DFT-r2SCAN run on ZrRu4Sn3 (I4/mmm) finished: bulk modulus = 200 GPa
r2SCAN+rVV10 shifted to the HSE06 gap run on Ba4As2O (Cmce) finished: refractive index n along [100] at λ = 589 nm = 3.28, nb(589 nm) = 3.30, refractive index along the c axis at 589 nm = 3.29
r2SCAN+rVV10 run on NaCa2ScBr8 (P2/m) finished: m* of holes at 21° from the a-axis = 2.1 mₑ, hole effective mass mh* at 21° from the (001) normal = 4.0 mₑ, hole effective mass along the b axis = 6.0 mₑ
r2SCAN+U run on CoIrO4 (Cmmm) finished: formation energy per atom = -1.0 eV/atom
r2SCAN+rVV10 shifted to the HSE06 gap run on C6H4AgNO2 (P2_1/c) finished: threshold energy for direct absorption of 1 per micrometer = 3.45 eV, calculated E_onset − Eg = 0.06 eV, threshold energy for direct absorption of 10 per micrometer = 3.64 eV, direct optical absorption coefficient α at λ = 589 nm = 0.00 per μm, photovoltaic efficiency limit of a 0.5 μm film from direct optical transitions = 1.5 %
DFT-r2SCAN run on BiNb3(PO4)6 (R3) finished: energy above hull (E_hull) = 0.0 meV per atom, E_coh per atom = 5.74 eV/atom, calculated density = 3.53 g/cm^3, formation energy E_f calculated with spin–orbit coupling (SOC) = -2.480 eV/atom
DFT-r2SCAN run on SrMg5Ir2 (Immm) finished: minimum Mg–Ir interatomic distance = 2.55 Å, minimum Sr–Ir interatomic distance = 3.34 Å
DFT-r2SCAN run on T2-molybdenum borosilicide finished: shear modulus = 155 GPa, Young's modulus E = 394 GPa, negative ratio of transverse to axial strain = 0.27, calculated density = 8.74 g/cm^3, bulk modulus of elasticity = 284 GPa, universal anisotropy index A^U = 0.11 [measured: shear modulus = 151 GPa (single crystal, isotropic average of single-crystal elastic constants), Young's modulus = 383 GPa (single crystal, isotropic average of single-crystal elastic constants), Poisson's ratio = 0.27 (single crystal, isotropic average of single-crystal elastic constants), density = 8.8 g/cm³ (T2, tetragonal D8), bulk modulus = 277 GPa (single crystal, isotropic average of single-crystal elastic constants)]
r2SCAN+rVV10 run on CuHgSBr (Pmma) finished: effective mass of electrons along the crystallographic a axis = 0.24 mₑ, me*[001] = 0.32 mₑ, electron effective mass along the b axis = 0.47 mₑ
DFT-r2SCAN run on Tb3MnB7 (Cmcm) finished: shear modulus = 145 GPa, Young's modulus E = 335 GPa, negative ratio of transverse to axial strain = 0.16, calculated density = 7.92 g/cm^3, bulk modulus of elasticity = 163 GPa, universal anisotropy index A^U = 0.07
DFT-r2SCAN run on Ga(SO4)(OH) (C2/c) finished: main component Vzz of the EFG tensor at Ga = -8.91 ×10²¹ V/m², η of the EFG at Ga = 0.16, modulus of the gallium nuclear quadrupole coupling e²Qq/h = 36.8 MHz, maximum gallium nuclear quadrupole resonance (NQR) frequency = 18.5 MHz, main component Vzz of the EFG tensor at H = 4.04 ×10²¹ V/m², η of the EFG at H = 0.13
DFT-r2SCAN run on Fe2Rh5Pt (I4/mmm) finished: relative change in magnetic moment per unit volumetric strain, (dM/M)/(dV/V) = 0.51, bulk modulus of elasticity = 246 GPa
r2SCAN+U run on Ca3Fe2Mo2O12 (P1) finished: stiffness matrix element C11 = 243 GPa, stiffness matrix element C12 = 105 GPa, stiffness matrix element C13 = 96.7 GPa, stiffness matrix element C22 = 252 GPa, stiffness matrix element C23 = 99.5 GPa, stiffness matrix element C33 = 252 GPa
r2SCAN+rVV10 run on Cs2SiSe2S (C2/m) finished: me* at 13° from [101] = 0.81 mₑ, electron effective mass along the b axis = 2.7 mₑ, me* at 9° from [10−1] = 2.9 mₑ
r2SCAN+rVV10 run on Ba6Sb3O (Cmc21) finished: average volume per atom = 44 Å^3/atom
DFT-r2SCAN run on Nb4GaC2N (P-6m2) (remark: metallic, and in good metals electrons carry most of the heat) finished: Pugh's ductility index (B/G) = 1.69, longitudinal speed of sound = 7.15 km/s, transverse speed of sound = 4.11 km/s, Debye-averaged speed of sound = 4.57 km/s, θD = 579 K, minimum lattice thermal conductivity = 1.6 W/(m·K)